Simulation summary

[AM05] CdSc3N (Pm-3m) (remark: without LO-TO splitting): highest zone-center phonon frequency = 436 cm-1
[EAM (force field)] Ti₂MoNi (P4/mmm, tetragonal) (remark: without LO-TO splitting): highest zone-center phonon frequency = 256 cm-1
[r2SCAN] SnHg₃Se₂Te₂ (Fmm2, orthorhombic), in the unit cell of SnPb₃Se₂Te₂ (remark: without LO-TO splitting): highest zone-center phonon frequency = 173 cm-1
[r2SCAN] Mg₃Cd₂HgTe₆ (P3m1, trigonal) (remark: without LO-TO splitting): highest zone-center phonon frequency = 274 cm-1
[PBEsol] La₆Sb₃Se₂S (C2/m, monoclinic), -1.5% strain applied along the [010] axis (remark: without LO-TO splitting): highest zone-center phonon frequency = 199 cm-1
[PBEsol] Ag₃Al₅ (Pmm2, orthorhombic) (remark: without LO-TO splitting): highest zone-center phonon frequency = 325 cm-1
[MACE-MPA-0 (machine-learned potential)] Ga₅N₂As₃ (R3m, rhombohedral), under 12 GPa (remark: without LO-TO splitting): highest zone-center phonon frequency = 605 cm-1
[r2SCAN] Ca4As2HBr (R-3m), on the lattice of Sr4As2HBr (remark: without LO-TO splitting): highest zone-center phonon frequency = 545 cm-1
[PBEsol] CaYPt₂ (P4/mmm, tetragonal), ε = +1.5% along [001], all other strain components zero (remark: without LO-TO splitting): highest zone-center phonon frequency = 228 cm-1
[PBEsol] YAuO₂ (P6₃/mmc, hexagonal) (remark: without LO-TO splitting): highest zone-center phonon frequency = 684 cm-1
[AM05] Hg₃Se₂Te (Imm2, orthorhombic) (remark: without LO-TO splitting): highest zone-center phonon frequency = 169 cm-1
[PET-OMAD-S+D3(BJ) (machine-learned potential)] Cs₂TlCl₃ (Immm, orthorhombic) (remark: without LO-TO splitting): highest zone-center phonon frequency = 137 cm-1
[r2SCAN] PtGe₂ (Pnnm, orthorhombic), biaxial ε∥ = +2%, (001) plane (remark: without LO-TO splitting): highest zone-center phonon frequency = 241 cm-1
[PBEsol] Cs₂CuAuCl₆ (I4/mmm, tetragonal) (remark: without LO-TO splitting): highest zone-center phonon frequency = 372 cm-1
[rVV10] Al₂S₃ (C2/m, monoclinic) (remark: without LO-TO splitting): highest zone-center phonon frequency = 520 cm-1
[PBEsol+D3(BJ)] Li₄HgP₂ (R3̄m, rhombohedral) (remark: without LO-TO splitting): highest zone-center phonon frequency = 457 cm-1
[MACE-MPA-0 (machine-learned potential)] MgAl₂Te₄ (P4/nbm, tetragonal) (remark: without LO-TO splitting): highest zone-center phonon frequency = 341 cm-1
[HSE06] NaLiZrSe3 (C2/m) (remark: without LO-TO splitting): highest zone-center phonon frequency = 283 cm-1
[PBEsol] NiAg₂In₄ (R3̄m, rhombohedral) (remark: without LO-TO splitting): highest zone-center phonon frequency = 221 cm-1
[PET-OMat-S+D3(BJ) (machine-learned potential)] C₆Br₄O₆Ru₂ (C2/m, monoclinic) (remark: without LO-TO splitting): highest zone-center phonon frequency = 2127 cm-1
[PET-MAD-S 1.6 (machine-learned potential)] AuP₂ (P2₁/c, monoclinic) (remark: without LO-TO splitting): highest zone-center phonon frequency = 452 cm-1
[MACE-MPA-0 (machine-learned potential)] ordered Ba₀.₅Ca₀.₅Au₂Si₂ (Cmmm, orthorhombic) (remark: without LO-TO splitting): highest zone-center phonon frequency = 357 cm-1
[SevenNet-0 (machine-learned potential)] SrPdPt₂O₆ (Cmmm, orthorhombic), biaxial ε∥ = +4.5%, (100) plane (remark: without LO-TO splitting): highest zone-center phonon frequency = 643 cm-1
[HSE06] MgLaCu₂ (Fm3̄m, cubic) (remark: without LO-TO splitting): highest zone-center phonon frequency = 194 cm-1
[PET-OMAD-S (machine-learned potential)] ZnP₂ (I4₁22, tetragonal) (remark: without LO-TO splitting): highest zone-center phonon frequency = 459 cm-1
[r2SCAN] ZnO (P3m1, trigonal), biaxial ε∥ = +2.4%, (0001) plane (remark: without LO-TO splitting): highest zone-center phonon frequency = 540 cm-1; vs observed: ZnO (P63mc): highest zone-centre phonon 552 cm⁻¹ (the silent B1 mode, at 10 K, by inelastic neutron scattering, on a single crystal)
[r2SCAN] 2H-YCuO₂, [112̄0]–[11̄00] shear strain: +1.2% (remark: without LO-TO splitting): highest zone-center phonon frequency = 733 cm-1
[PBEsol] CsMgAgTe₂ (I4̄m2, tetragonal) (remark: without LO-TO splitting): highest zone-center phonon frequency = 252 cm-1
[PBEsol] WFe₃Si₂ (P4/mmm, tetragonal), -0.75% strain applied along the [100] axis (remark: without LO-TO splitting): highest zone-center phonon frequency = 446 cm-1
[PBEsol] LaZnGa (P6₃/mmc, hexagonal) (remark: without LO-TO splitting): highest zone-center phonon frequency = 194 cm-1
[PBEsol] Ga₃NAs₂ (I4̄m2, tetragonal), biaxial ε∥ = +1.5%, (001) plane (remark: without LO-TO splitting): highest zone-center phonon frequency = 419 cm-1
[r2SCAN] MgSiO₃ ilmenite, [112̄0]–[0001] shear strain: +4.5% (remark: without LO-TO splitting): highest zone-center phonon frequency = 822 cm-1; vs observed: unstrained MgSiO3 (R-3): highest zone-centre phonon 802 cm⁻¹ (powder, 293 K, Raman spectroscopy)